ordered Cd<sub>0.5</sub>Hg<sub>0.5</sub>S<sub>0.5</sub>Se<sub>0.5</sub> [Pm], cadmium-site zinc (Zn<sub>Cd</sub>) (site 1 of 2), substituted fraction x = 1/8; DFT-r2SCAN; ΔE<sub>sub</sub>: -0.18 eV
Hf3Cu4Si4 [C2/m], In substituting for Si (3-fold site), 1 in 12; r2SCAN+D3(BJ)+SOC; density of states N(E) averaged over approximately E<sub>F</sub> ± 0.4 eV: 0.363 states/eV per atom
NbCoNiAl [F-43m], (110) surface, 4.2 Å film; DFT-r2SCAN; net spin moment: 0.26 Bohr magnetons per atom
Rb<sub>2</sub>NaAs [P6<sub>3</sub>/mmc]; DFT-HSE06; theoretical energy band gap: 0.62 eV
Nb<sub>3</sub>W<sub>2</sub>Mo (110) [P4mm], 6.8 Å slab; HSE12+SOC; E<sub>vac</sub> − E<sub>F</sub>: 4.72 eV
NaLuSe2 [R-3m], (11-20) surface, 4.0 Å film; DFT (LDA); electron affinity: 3.44 eV
Y3CoTe [P21/m]; vdW-DF-cx; density of states N(E) averaged over approximately E<sub>F</sub> ± 0.2 eV: 0.791 states/eV per atom
IrF<sub>4</sub> (100) [Fdd2], 11.7 Å slab; HISS; valence band maximum below the vacuum level: 7.50 eV
BiPO<sub>4</sub> [Cmcm]; r2SCAN+D3(BJ)-ATM; theoretical energy band gap: 4.38 eV; vs measured: BiPO4 (P21/c): band gap = 4.49 eV (powder, diffuse reflectance)
CrFeSb4 [P2/m], (110) surface, 11.1 Å film; DFT-r2SCAN; specific surface energy: 0.62 J/m^2
Pb5STe2Se2 [Imm2]; GLLB-SC (remark: doubtful); m<sub>e</sub>*: 0.18 mₑ
CoGaGe (110) [F-43m], 11.8 Å slab; DFT-HSE06; theoretical energy band gap: 0.00 eV
β-Li<sub>3</sub>PO<sub>4</sub>, oxygen-site nitrogen (N<sub>O</sub>) (site 3 of 3), substituted fraction x = 1/16; DFT-HSE06; unit-cell edge length a: 6.080 Å; cell length b: 5.219 Å; c-axis length: 4.900 Å; average nearest-neighbor distance at the doped site: 1.619 Å; per-atom volume change ΔV/V<sub>0</sub>: 1.083 %
Sr2SnO4 [Cmce], Si substituting for Sn, 1 in 4; DFT-HSE06; theoretical maximum gap around the Fermi energy: 4.658 eV; theoretical electronic gap between occupied and empty levels: 4.658 eV; vs measured: undoped Sr2SnO4 (Cmce): optical gap = 4.6 eV (roughly, at an unstated temperature, by optical absorption)
Mn<sub>2</sub>Fe<sub>2</sub>Co [Cm]; DFT-HSE06; density of states N(E) averaged over approximately E<sub>F</sub> ± 0.4 eV: 0.940 states/eV per atom
LiLuC2O6 [R-3], Hg substituting for Li, 1 in 4; DFT (LDA) (remark: doubtful: it includes the strain energy of another functional's geometry); ΔE<sub>sub</sub>: 5.84 eV